Computed values

## beta-cristobalite-type germanium dioxide (I-42d, tetragonal)
rev-vdW-DF2 results
average volume per atom: 16 Å^3/atom
expt.: GeO2 (P42/mnm): volume 9.22 Å³/atom (diffraction)

## bcc tantalum
SCAN results
average volume per atom: 18 Å^3/atom
expt.: volume 18.01 Å³/atom (diffraction)